Calculated properties

Compound & Space group & Theory & Remark & Formation energy from the elements [eV per atom] & experiment \\
\hline
Ca$_{4}$Pd$_{4}$LiZn & C2/m & r²SCAN & - & -0.65 & - \\
half-Heusler TiPdGe & - & PBEsol & - & -0.66 & - \\
Ta$_{4}$CuIrAl$_{4}$ & Amm2 & r²SCAN+rVV10 & doubtful: it includes the strain energy of another functional's geometry & -0.35 & - \\
Cs$_{4}$SnPbSb$_{4}$ & I222 & LDA & - & -0.38 & - \\
kesterite-type CZTSe & - & LDA & doubtful: it includes the strain energy of another functional's geometry & -0.36 & formation enthalpy = -391.91 kJ/mol (298 K, calorimetry from elements) \\
Ti$_{3}$Si & Pm$\bar{3}$n & RPA@r²SCAN & - & -0.37 & - \\
eta-Ti$_{3}$N$_{2}$ & - & r²SCAN & - & -1.68 & - \\
Mo$_{4}$ZnInC$_{2}$ & P$\bar{6}$m2 & HSE06 & - & -0.01 & - \\
CuAu-ordered InCuS$_{2}$ & P$\bar{4}$m2 & PET-OMAD-S (machine-learned potential) & - & -0.51 & InCuS2 (I-42d): formation enthalpy = -222 kJ/mol (give or take 0.034, from 902 to 1,110 K, by Knudsen-cell mass spectrometry) \\
LuZrF$_{6}$ & Fm$\bar{3}$m & HSE06 & - & -3.77 & - \\
LaInS$_{2}$ & R$\bar{3}$m & PBEsol & - & -1.22 & - \\
InNbCu4 & F-43m & HSE06 & - & 0.09 & - \\
TlAgS & P$\bar{6}$m2 & MS0 & - & -0.16 & TlAgS (phase not stated): formation enthalpy = -73.3 kJ/mol (298 K, EMF) \\
Sc$_{2}$Pd$_{2}$PBiO$_{2}$ & P4mm & mBEEF & doubtful: it includes the strain energy of another functional's geometry & -1.79 & - \\
V$_{6}$Sn$_{2}$O & P$\bar{3}$m1 & r²SCAN+rVV10 & doubtful: it includes the strain energy of another functional's geometry & -0.59 & - \\
BaAuGaSn$_{2}$ & I4mm & r²SCAN & - & -0.59 & - \\
SrAuCuSi2 & I-4m2 & HSE06 & - & -0.41 & - \\
YIrP & P$\bar{6}$2m & r²SCAN+SOC & - & -1.23 & - \\
LaScRu & P4/nmm & rSCAN & - & -0.40 & - \\
Nb$_{2}$Pt & I4/mcm & r²SCAN+rVV10 & - & -0.44 & - \\
AuPO4 & C2/c & SevenNet-0 (machine-learned potential) & - & -1.35 & - \\
In4CN2O & I-42m & HSE06 & doubtful: it includes the strain energy of another functional's geometry & -0.06 & - \\
KScO$_{2}$ & P6$_{3}$/mmc & r²SCAN+D3(BJ)-ATM & - & -3.08 & - \\
Sr3Ti2SnO9 & P-3m1 & LDA & doubtful: it includes the strain energy of another functional's geometry & -3.21 & - \\